Computed values

crystal	space group	system	theory	result	experimental value
CdHgSe2	Cm	-0.75% biaxial strain in the (001) plane	r2SCAN	minimum optical phonon frequency ω_min at the Γ point (imaginary modes negative) 18.36 cm^-1	-
LaAuSi	P63/mmc, #194	-	HSE06	density of electronic states g(E) within roughly 0.2 eV on either side of the Fermi level 0.353 states/eV per atom	-
Ta3Mn3Ir3AlTl2	Imm2, #44	-	PBEsol	density of electronic states g(E) within roughly 0.4 eV on either side of the Fermi level 0.563 states/eV per atom; maximum zone-centre vibrational frequency of the computational cell 333.1 cm^-1; mixing enthalpy with respect to F-43m TaMnIrAl and F-43m TaMnIrTl -2.091 meV atom⁻¹	-
LiTeO3F	C2/m	-	rVV10	minimum optical phonon frequency ω_min at the Γ point (imaginary modes negative) 55.57 cm^-1	-
Ag3Bi	Pmmn, #59	-	rSCAN	density of electronic states g(E) within roughly 0.2 eV on either side of the Fermi level 0.322 states/eV per atom	-
TaNbMoPd	F-43m, #216	-	PBEsol	computed band-gap energy 0.00 eV	-
ScGaAlN3	I4mm, #107	+4.5% (110) biaxial strain	r2SCAN	cell volume per atom 10.4 Å³ per atom	-
ordered Ga0.5Al0.5N	P4/nmm, #129	at 4 GPa	PBEsol	minimum optical phonon frequency ω_min at the Γ point (imaginary modes negative) 160.4 cm^-1; directionally averaged lattice thermal conductivity κL at 300 K 21.91 W/(m K); κL perpendicular to c at 300 K 24.44 W/(m K); lattice thermal conductivity parallel to c (300 K) 16.86 W/(m K); average lattice thermal conductivity of the isotopically pure crystal at 300 K 22.05 W/(m K)	-
MgRuGa	Pmmm, #47	+1.6% (100) biaxial strain	MACE-MPA-0 (machine-learned potential)	strain energy Es 3.489 meV atom⁻¹; mean biaxial stress (tension positive) 1.870 GPa	-
BaSrPd4Sn4	P-1	-	r2SCAN	formation energy per atom -0.74 eV/atom	-
3R-MoTe2	R3m	at 3 GPa	r²SCAN+rVV10	computed band-gap energy 0.70 eV	MoTe2 (2H, P63/mmc) at ambient pressure: band gap 0.88 eV (300 K, infrared measurement at ambient conditions)
ZrNb4	R-3m, #166	-	HSE12	cell volume per atom 18.8 Å³ per atom	-